Simulation summary

Calculations on K(HF)(H<sub>2</sub>PO<sub>4</sub>) (P2<sub>1</sub>/c) with HSE06 yield a calculated band gap of 7.79 eV. Calculations on Sr8MgZn2 (C2/m) with r²SCAN yield a d ln μ/d ln V of the magnetic moment μ of 0.84 and a bulk modulus (K) of 15.7 GPa. Calculations on RbCaScCl6 (P-31c) with r2SCAN+rVV10 yield a mean atomic volume of 31.0 Å³/atom. With r²SCAN, we obtain for La<sub>5</sub>CrPb<sub>3</sub> (P-62m) an average QTAIM atomic volume of La of 27.2 Å³, an average QTAIM atomic volume of Cr of 27.5 Å³ and an average QTAIM atomic volume of Pb of 43.1 Å³. With r²SCAN, we obtain for Hf4Ni3Ir (Pmm2) an ε″ (interband, 0.5 eV) of 80, an ε″ (interband, 0.75 eV) of 59, an ε″ (interband, 1 eV) of 46, an ε″ (interband, 1.25 eV) of 31, an ε″ (interband, 1.5 eV) of 24 and an ε″ (interband, 2 eV) of 19. Calculations on Na<sub>2</sub>Sm<sub>2</sub>Ti<sub>3</sub>O<sub>10</sub> (I4/mmm) with r²SCAN yield an E<sub>form</sub> of -3.24 eV/atom. Calculations on Ba<sub>8</sub>PdN<sub>2</sub> (C2/m) with r2SCAN+rVV10 yield an E<sub>form</sub> of -0.41 eV/atom. With r²SCAN, we obtain for La<sub>8</sub>Po<sub>3</sub>O<sub>8</sub>Se (P4/mmm) a 5d-projected electron count per La site in the occupied bands of 1.3, an occupied La 5d band centre relative to the VBM of -3.63 eV, a 4f-projected electron count per La site in the occupied bands of 0.2, an occupied La 4f band centre relative to the VBM of -2.93 eV, a 6p-projected electron count per Po site in the occupied bands of 4.6 and an occupied Po 6p band centre relative to the VBM of -1.62 eV. With r2SCAN+rVV10, we obtain for Cs<sub>2</sub>PaSeI<sub>5</sub> (I4mm) an n-type DOS effective mass of 26 m0, a conduction-band effective DOS at 300 K of 3.4e+21 cm⁻³, a CB1–CB2 separation of 0.09 eV, a valence-band hole effective mass of 1.6 m0, a valence band DOS mass of 4.3 m0 and a valence-band effective DOS at 300 K of 2.3e+20 cm⁻³. With r2SCAN+rVV10, we obtain for C<sub>26</sub>H<sub>16</sub>N<sub>2</sub>S<sub>2</sub> (P-1) an electron effective mass at 6° from [011] of 0.57 m0 and an electron effective mass m* along a direction tilted 6° from the reciprocal axis a* of 4.4 m0. With r2SCAN+rVV10 shifted to the HSE06 gap, we obtain for Ac<sub>6</sub>MnSi<sub>2</sub>S<sub>14</sub> (P3) a static refractive index n(0) of 2.35, a high-frequency dielectric constant of 5.52, an index of refraction at 589 nm of 2.45, a long-wavelength birefringence of 0.009, a refractive-index anisotropy at 589 nm of 0.014 and a V<sub>d</sub> of 18. With r2SCAN+SOC, we obtain for γ-InSe (R3m) a valence-band spin splitting of 1 meV, a linear spin-splitting coefficient for holes of 0.06 eV Å and a CB spin splitting of 0.00 meV. Calculations on NaErS<sub>2</sub> (R-3m) with r²SCAN (remark: 4f levels left out) yield a pressure coefficient of the band gap dE_g/dP of -45.8 meV/GPa, a calculated bandgap volume deformation potential α<sub>V</sub> of 2.30 eV, a calculated change in the smallest direct energy gap per unit volumetric strain of 1.57 eV and a bulk modulus (K) of 50.2 GPa. Calculations on Ru<sub>2</sub>Si (Cm) with r²SCAN yield an average QTAIM atomic volume of Ru of 14.7 Å³ and an average QTAIM atomic volume of Si of 10.3 Å³. Calculations on Sc<sub>2</sub>Pt<sub>2</sub>Al<sub>3</sub>Si (Cm) with r²SCAN yield a DOS at the Fermi level of 0.24 per eV per atom. Calculations on Sc<sub>3</sub>Au<sub>2</sub>Hg<sub>3</sub> (P-62m) with r²SCAN yield a spectral reflectance R(λ) at 450 nm of 42 %, a spectral reflectance R(λ) at 550 nm of 53 %, a spectral reflectance R(λ) at 633 nm of 55 % and a spectral reflectance R(λ) at 650 nm of 57 %. With r²SCAN, we obtain for MgNiZn (I4mm) an ε″ (interband, 0.5 eV) of 44, an ε″ (interband, 0.75 eV) of 31, an ε″ (interband, 1 eV) of 24, an ε″ (interband, 1.25 eV) of 18, an ε″ (interband, 1.5 eV) of 15 and an ε″ (interband, 2 eV) of 12. Calculations on Sc<sub>4</sub>Rh<sub>3</sub>Pd (R-3m) with r²SCAN yield an ε″ (interband, 0.5 eV) of 81, an ε″ (interband, 0.75 eV) of 31, an ε″ (interband, 1 eV) of 19, an ε″ (interband, 1.25 eV) of 15, an ε″ (interband, 1.5 eV) of 14 and an ε″ (interband, 2 eV) of 10. With r²SCAN, we obtain for TiPdSi (Pnma) a distance between the nearest palladium and silicon atoms of 2.41 angstrom and a distance between the nearest titanium and silicon atoms of 2.63 angstrom. Calculations on YbRhB<sub>4</sub> (Pbam) with r²SCAN yield an average QTAIM atomic volume of Yb of 12.6 Å³, an average QTAIM atomic volume of Rh of 13.9 Å³ and an average QTAIM atomic volume of B of 8.3 Å³. Calculations on C10H14N4O4S (Fdd2) with r2SCAN+rVV10 yield a distance between the nearest hydrogen and nitrogen atoms of 1.02 angstrom, a distance between the nearest carbon and hydrogen atoms of 1.08 angstrom, a distance between the nearest carbon and nitrogen atoms of 1.33 angstrom and a distance between the nearest oxygen and sulfur atoms of 1.49 angstrom. In experiments on DyMn2 (Fd-3m), the bulk modulus is 63 GPa (powder, energy-dispersive XRD in diamond anvil cell). With r²SCAN, we obtain for DyMn<sub>2</sub> (Cmcm) an incompressibility of 54 GPa. Calculations on Zr<sub>3</sub>Cu<sub>2</sub>Zn (P4/mmm) with r²SCAN yield a DOS at the Fermi level of 0.70 per eV per atom. Calculations on CaYCr<sub>2</sub>O<sub>8</sub> (F222) with r2SCAN+U yield a mean Bader charge on calcium atoms of 1.65 e, a mean Bader charge on yttrium atoms of 2.31 e, a mean Bader charge on chromium atoms of 2.16 e and a mean Bader charge on oxygen atoms of -1.04 e.